1. ZrCuSi (space group Pnma, orthorhombic), (001) face, thickness t = 10.8 Å: r²SCAN ⟨d$_{NN}$⟩ 2.515 Å, height difference between the highest and lowest nuclei in the film 9.879 Å, separation of the closest pair of atoms 2.387 Å
2. Co2P (space group P-62m), Au substituting for Co (4-fold site), 1 in 18: optB88-vdW density of states N(E) averaged over approximately E$_{F}$ ± 0.4 eV 0.893 states/eV per atom, spin polarization near the Fermi level -32.64 %, total spin moment per cell 6.231 μB, largest local spin magnetic moment μ$_{spin}$ 0.864 μB
3. La$_{2}$Ni$_{2}$GeSi (space group P$\bar{6}$m2, hexagonal): GGA-PBEsol V/N 20.2 Å³ per atom
4. Co$_{2}$AlSi$_{2}$ (space group P$\bar{3}$m1, trigonal), silver-on-cobalt substitution, site fraction 1/12: r²SCAN substitution energy 2.50 eV
5. Ba2CN2BrI (space group Cm): HSE06 unit-cell parameter a 10.27 Å, lattice constant b 4.683 Å, c-axis lattice parameter 8.676 Å
6. Ag4Zn (space group C2/m), (110) surface, 10.2 Å film: HSEsol (remark: doubtful: it includes the strain energy of another functional's geometry) surface formation energy 1.21 J/m2
7. Ca6CuPd2Au3 (space group Cmmm): HSEsol theoretical VBM–CBM gap 0.00 eV
8. Ti2In (space group Cmcm), (010) surface, 14.4 Å film: HSEsol density of states N(E) averaged over approximately E$_{F}$ ± 0.2 eV 0.771 states/eV per atom
9. BaCa$_{3}$Al$_{8}$ (space group Cm, monoclinic), zinc-on-aluminum substitution (site 2 of 4), site fraction 1/24: SG4 density of states N(E) averaged over approximately E$_{F}$ ± 0.4 eV 0.522 states/eV per atom
10. SnGe2N4 (space group Fd-3m): PET-MAD-S 1.6 (machine-learned potential) bulk modulus B 212 GPa
11. RhCu$_{4}$Zn$_{5}$ (space group P4/mmm, tetragonal), (101) face, thickness t = 8.7 Å: HSEsol (remark: doubtful: it includes the strain energy of another functional's geometry) surface formation energy 1.79 J/m2
12. L12 YPd$_{3}$ (space group Pm$\bar{3}$m, cubic), neutral palladium vacancy, 32-atom host supercell: r²SCAN density of states N(E) averaged over approximately E$_{F}$ ± 0.4 eV 0.450 states/eV per atom
13. PdAu$_{2}$Sn$_{2}$Sb$_{2}$ (space group C2/m, monoclinic), (110) face, thickness t = 7.9 Å: GGA-PBEsol work function 4.48 eV
14. AuBiOS (space group Cmme), Sn substituting for Bi, 1 in 8: vdW-DF3-opt1 (remark: doubtful: it includes the strain energy of another functional's geometry) substitution energy 0.19 eV
15. Cd$_{2}$ZnSe$_{3}$ (space group P31m, trigonal): GW (G₀W₀@r2SCAN) theoretical VBM–CBM gap 1.81 eV [experiment: Cd2ZnSe3 (alloy, P63mc): band gap = 1.99 eV (295 K, photoluminescence)]
16. NiAgCu2 (space group P4/mmm), neutral Ni-on-Cu antisite, 32-atom cell, from the pure elements: AM05 (remark: doubtful: it includes the strain energy of another functional's geometry) formation enthalpy 0.27 eV
17. Zr$_{2}$TaGe$_{2}$ (space group P4/mbm, tetragonal), (100) face, thickness t = 3.5 Å: r2SCAN+SOC density of states N(E) averaged over approximately E$_{F}$ ± 0.2 eV 1.252 states/eV per atom
18. BrCl (space group Cmcm, orthorhombic): r2SCANh theoretical largest E$_{g}$ near the Fermi energy 2.743 eV, theoretical gap between the highest occupied and lowest unoccupied levels 2.743 eV
19. LaAsTe (space group Pnma, orthorhombic): HSE06 V/N 28.3 Å³ per atom [experiment: volume = 28.05 Å³/atom (153 K, diffraction)]
20. Ti$_{3}$VC$_{3}$ (space group Cmcm, orthorhombic): rMS-RPBEl (remark: doubtful: the average over energy may be far from the value at the Fermi level itself, and can even change the other way) density of states N(E) averaged over approximately E$_{F}$ ± 0.4 eV 0.431 states/eV per atom
21. ZrSnSe4 (space group Cmc21): MS-PBEl (remark: doubtful: it includes the strain energy of another functional's geometry) E$_{f}$ -0.83 eV atom⁻¹
22. Li$_{2}$MgCoF$_{6}$ (space group R3, rhombohedral), zinc-on-lithium substitution (6-fold site), site fraction 1/8: GGA-PBEsol substitution energy 3.23 eV
23. LiCl, thin (110)-oriented layer, thickness ≈ 12 Å: HSE06 EA 1.76 eV
24. MgCd4S5 (space group R3m): HSE12s theoretical VBM–CBM gap 2.45 eV